Simulation summary

We ran DD-r²SCANH on W7O6F30 in R-3 and found that its computed VBM–CBM gap is 6.40 eV.
We ran SG4 on TeO2 in Ima2 and found that its computed VBM–CBM gap is 2.58 eV. Experimentally, TeO2 (P43212) has a band gap of 3.69 eV (powder, 295 K, diffuse reflectance).
We ran BEEF-vdW on Cu2CdGeSe4 in Fmm2 and found that its computed VBM–CBM gap is 0.00 eV. When Cu2CdGeSe4 (I-42m) is measured, the band gap is 1.29 eV (300 K).
We ran HSE06+D3(BJ) on TiNb3S4Se4 in P3m1 and found that its computed VBM–CBM gap is 0.00 eV.
When Pt4CuAl3 in P2/m (lattice parameters set to Ag4CuAl3 values) is calculated with HSE03, the computed VBM–CBM gap is 0.00 eV.
When U2NiZnSn2 in P-6m2 (+3% biaxial strain parallel to (0001), zero out-of-plane strain) is calculated with DFT (r2SCAN), the computed VBM–CBM gap is 0.00 eV.
We ran DFT-PBEsol on Rh2Pd3 in R-3m (8 GPa) and found that its computed VBM–CBM gap is 0.00 eV.
We ran evGW@r²SCAN on MgLiCuGeSTe3 in P1 and found that its computed VBM–CBM gap is 1.61 eV.
We ran GW (G₀W₀@PBE) on KMgF3 in Pm-3m (lattice parameters set to KCdF3 values) and found that its computed VBM–CBM gap is 9.42 eV.
When Rb3NaAu2P2 in Pm is calculated with DFT (r2SCAN), the computed VBM–CBM gap is 1.01 eV.
When Ni3Cu2 in R-3m is calculated with DFT (LDA), the computed VBM–CBM gap is 0.00 eV.
When MnAl2GeO6 in R3 (lattice parameters set to MnAl2SnO6 values) is calculated with GW (G₀W₀@r²SCAN), the computed VBM–CBM gap is 4.11 eV.
When AlOBr in Pmmn is calculated with DFT (LDA), the computed VBM–CBM gap is 3.94 eV.
We ran DFT-PBEsol on RhCo3Ag3Pt in P-4m2 and found that its computed VBM–CBM gap is 0.00 eV.
When BiSbO4 in Cmmm is calculated with DFT (LDA), the computed VBM–CBM gap is 0.58 eV.
We ran hybrid DFT (HSE06) on Ru4Ni5 in I4/mmm (on the lattice of Ru4Ir5) and found that its computed VBM–CBM gap is 0.00 eV.
When Y2RuZnC in P4/mmm (-2% biaxial strain in the (100) plane) is calculated with hybrid DFT (HSE06), the computed VBM–CBM gap is 0.00 eV.
When Cs2Li2RhO4 in Immm ((001) plane strained biaxially by +2%) is calculated with DFT-PBEsol, the computed VBM–CBM gap is 0.00 eV.
When CaLu3Se4 in Cmmm is calculated with DFT (r2SCAN), the computed VBM–CBM gap is 0.00 eV.
When Pb4SnSe2Te3 in R-3m ((0001) plane strained biaxially by +2.25%) is calculated with GW (G₀W₀@r²SCAN), the computed VBM–CBM gap is 0.42 eV.
We ran vdW-DF-cx on Sn4S3Te in C2/c (on the lattice of Pb4S3Te) and found that its computed VBM–CBM gap is 0.00 eV.
When Rb2IrBr5 in P4/mmm is calculated with DFT (LDA), the computed VBM–CBM gap is 0.00 eV.
We ran DFT (r2SCAN) on W2Pd2AgAu in Imma and found that its computed VBM–CBM gap is 0.00 eV.
We ran DFT (r2SCAN) on Mn4GaC2As in P-6m2 (ferromagnetic) and found that its computed VBM–CBM gap is 0.00 eV.